compound; space group; theory; remark; compression modulus [GPa]; lab value
orthorhombic Co2TiAg; Pmm2; MACE-MPA-0 (machine-learned potential); -; 116; -
orthorhombic SnPb2C3; Imm2; PET-MAD-S 1.6 (machine-learned potential); -; 96; -
sodalite-type Cd4Al6O12S; -; SevenNet-l3i5+D3(BJ) (machine-learned potential); -; 101; -
hexagonal MnFe2Co; P-6m2; PET-OMat-S (machine-learned potential); -; 197; -
gamma′-NbCo3; -; MACE-MPA-0 (machine-learned potential); -; 235; -
monoclinic CoNi2Al3; P2/m; EAM (force field); -; 156; -
hexagonal AlB2; P6/mmm; PBEsol; -; 191; bulk modulus = 170 GPa
cubic Cs2NaGaF6; Fm-3m; PET-OMAD-S (machine-learned potential); -; 40; -
CoCuAl3; P3m1; PET-OMat-S (machine-learned potential); -; 120; -
MgO; Fm-3m; PET-OMat-S (machine-learned potential); -; 153; bulk modulus = 160 GPa (NaCl-type cubic, powder, 300 K, synchrotron XRD in diamond-anvil cell)
trigonal ordered MgS0.75Te0.25; P3m1; PBEsol; -; 50; -
cubic In4N3P; P-43m; PBEsol; -; 110; -
rutile TiO2; P4_2/mnm; PBEsol; -; 226; bulk modulus = 216 GPa (rutile, 298 K)
trigonal Co3Ti2Si4; P-3m1; MACE-MPA-0 (machine-learned potential); -; 155; -
cubic TaFe2; Fd-3m; MACE-MPA-0 (machine-learned potential); -; 198; -
orthorhombic VIr2TaO8; Cmm2; SevenNet-0 (machine-learned potential); -; 218; -
InAl3O6; Cm; MACE-MPA-0 (machine-learned potential); -; 158; -
rhombohedral InAlO3; R3; SevenNet-0 (machine-learned potential); -; 145; -
rhombohedral Ga2CO; R3m; SevenNet-l3i5 (machine-learned potential); -; 131; -
rock-salt SnTe; Fm-3m; PBE; -; 46; bulk modulus = 37.8 GPa (isotropic average of measured elastic constants)
fcc Pd; -; r²SCAN; -; 184; bulk modulus = 180.8 GPa (fcc)
monoclinic ordered InTe0.25Se0.375S0.375; Pm; PET-MAD-S 1.6+D3(BJ) (machine-learned potential); -; 27; -
monoclinic Pd3NiGe4; Pm; PET-OMat-S (machine-learned potential); -; 122; -
Hf3CN2; P21/m; PET-OMAD-S (machine-learned potential); -; 252; -
tetragonal LaSnPb2; P4/mmm; PET-MAD-S 1.6 (machine-learned potential); -; 42; -
orthorhombic TaV3O8; Pmmm; PET-OMat-S (machine-learned potential); -; 219; -
monoclinic Sb4O3S3; C2; PBE+D3(BJ); -; 17; -
trigonal PdMn2; P-3m1; PBE; not the ground state; 94; -
rhombohedral Sb2Se3; -; PBE+D3(BJ); -; 41; Sb2Se3 (Pnma): bulk modulus = 32.7 GPa (powder, pressure-volume equation of state)
trigonal BeZn3S3Se; P3m1; PBEsol; -; 78; -
cubic Rb2VNbO6; Fm-3m; PET-OMAD-S (machine-learned potential); -; 177; -
CuPt-ordered GaP0.5As0.5; -; PET-OMat-S+D3(BJ) (machine-learned potential); -; 75; -